Simulation summary

[r²SCAN] Pt5Pd (space group Cmmm): lattice constant a = 3.934 Å, lattice constant b = 11.80 Å, lattice constant c = 3.930 Å, density = 19.69 g/cm³, mean distance to the nearest neighbour = 2.768 Å, shortest distance from Pt to its first shell of neighbours = 2.766 Å
[r²SCAN] hexagonal YSi2, uniaxial [0001] strain of +0.8%: lattice constant a = 4.075 Å, lattice constant c = 4.013 Å, density = 4.174 g/cm³, mean distance to the nearest neighbour = 2.599 Å, shortest distance from Si to its first shell of neighbours = 2.353 Å, longest distance from Si to its first shell of neighbours = 2.353 Å [experimental value: unstrained YSi2 (P6/mmm): a = 3.83, c = 4.14 Å (diffraction); unstrained YSi2 (hexagonal, P6/mmm): density 4.265 g/cm³ (X-ray)]
[r²SCAN] Cs2PbF6 (space group P-3m1), at 3 GPa: lattice constant a = 6.266 Å, lattice constant c = 4.797 Å, density = 5.976 g/cm³, mean distance to the nearest neighbour = 2.270 Å, shortest distance from F to its first shell of neighbours = 2.071 Å, longest distance from F to its first shell of neighbours = 2.071 Å
[r²SCAN] Ag2HgCl3I (space group P1): lattice constant a = 5.907 Å, lattice constant b = 5.950 Å, lattice constant c = 7.241 Å, density = 4.973 g/cm³, mean distance to the nearest neighbour = 2.573 Å
[r²SCAN] Si3C (space group R3m), at 5 GPa (remark: doubtful: the k-mesh, or the interpolation on it, may be too coarse): lattice constant a = 3.333 Å, lattice constant c = 17.54 Å, density = 2.841 g/cm³, change in volume = -4.382 %
[r²SCAN] V5Al (space group Cmmm), at 5 GPa: lattice constant a = 4.280 Å, lattice constant b = 12.26 Å, lattice constant c = 3.022 Å, density = 5.900 g/cm³, mean distance to the nearest neighbour = 2.497 Å, shortest distance from Al to its first shell of neighbours = 2.620 Å
[r²SCAN] alpha-Zn2V2O7 (space group C2/c): lattice constant a = 7.470 Å, lattice constant b = 8.262 Å, lattice constant c = 10.10 Å, density = 3.950 g/cm³, mean distance to the nearest neighbour = 1.741 Å, β of the conventional cell = 111.6 ° [experimental value: a = 7.434, b = 8.325, c = 10.095 Å (powder X-ray diffraction, on the paper's own axes)]
[r²SCAN] AuInTe2 (space group P1): lattice constant a = 4.698 Å, lattice constant b = 7.432 Å, lattice constant c = 7.594 Å, density = 7.223 g/cm³, mean distance to the nearest neighbour = 2.689 Å, shortest distance from In to its first shell of neighbours = 2.822 Å
[r²SCAN+rVV10] WOBr3 (space group C2/m), -1% uniaxial strain along [100]: lattice constant a = 12.95 Å, lattice constant b = 3.759 Å, lattice constant c = 11.29 Å, density = 5.952 g/cm³, mean distance to the nearest neighbour = 2.245 Å, shortest distance from Br to its first shell of neighbours = 2.414 Å [experimental value: unstrained WOBr3 (phase not stated): density 5.87 g/cm³]
[r²SCAN] V3B4 (space group Immm), uniaxial [100] strain of -1%: lattice constant a = 2.938 Å, lattice constant b = 3.033 Å, lattice constant c = 13.17 Å, density = 5.549 g/cm³, mean distance to the nearest neighbour = 1.948 Å, shortest distance from V to its first shell of neighbours = 2.209 Å [experimental value: V3B4 (Immm): a = 2.982, b = 3.06, c = 13.225 Å (295 K, diffraction, on the paper's own axes); unstrained V3B4 (D7b, Mn3B4 type, Immm): density 5.44 g/cm³ (X-ray density)]
[r²SCAN] BaSrMgWO6 (space group F-43m): lattice constant a = 8.022 Å, density = 6.807 g/cm³, mean distance to the nearest neighbour = 2.127 Å, shortest distance from Mg to its first shell of neighbours = 2.081 Å, longest distance from Mg to its first shell of neighbours = 2.081 Å
[r²SCAN] Ga2Te5 (space group I4/m), uniaxial [001] strain of +1.2%: lattice constant a = 8.127 Å, lattice constant c = 7.002 Å, density = 5.583 g/cm³, mean distance to the nearest neighbour = 2.711 Å, shortest distance from Te to its first shell of neighbours = 2.657 Å, longest distance from Te to its first shell of neighbours = 3.040 Å [experimental value: unstrained Ga2Te5 (tetragonal, I4/m): a = 7.913, c = 6.848 Å, density 5.85 g/cm³ (single crystal, directly measured density)]